{"formula": "bcc Fe", "xc": "DFT-r2SCAN", "isotropic shear modulus [GPa]": 66.5, "isotropic Young's modulus [GPa]": 177, "isotropic Poisson's ratio": 0.333, "elastic constant C11 [GPa]": 226, "elastic constant C12 [GPa]": 153, "elastic constant C13 [GPa]": 153, "measured": "shear modulus 82 GPa (polycrystal, electrolytic), Young's modulus 210 GPa (99% Fe), Poisson's ratio 0.291 (isotropic-solid value), C11 226 GPa (α, 298 K), C12 138.1 GPa (measured constants extrapolated to 0 K)"}
{"formula": "Ge", "xc": "r2SCAN+D3", "isotropic shear modulus [GPa]": 56.2, "isotropic Young's modulus [GPa]": 134, "isotropic Poisson's ratio": 0.196, "elastic constant C11 [GPa]": 129, "elastic constant C12 [GPa]": 45.9, "elastic constant C13 [GPa]": 45.9, "measured": "shear modulus 52 GPa (300 K), Young's modulus 130 GPa, Poisson's ratio 0.278 (close to -s12/s11, cube-axis value), C11 128.4 GPa (single crystal, 298 K, adiabatic), C12 48 GPa (diamond)"}
{"formula": "orthorhombic perovskite F₃MnNa", "xc": "PBE+D3", "isotropic shear modulus [GPa]": 25.9, "isotropic Young's modulus [GPa]": 68.2, "isotropic Poisson's ratio": 0.319, "elastic constant C11 [GPa]": 113, "elastic constant C12 [GPa]": 43.2, "elastic constant C13 [GPa]": 51.4}
{"formula": "NaOsO3", "sg": "Pnma", "xc": "DFT (LDA)", "isotropic shear modulus [GPa]": 95.5, "isotropic Young's modulus [GPa]": 241, "isotropic Poisson's ratio": 0.263, "elastic constant C11 [GPa]": 307, "elastic constant C12 [GPa]": 70.9, "elastic constant C13 [GPa]": 163}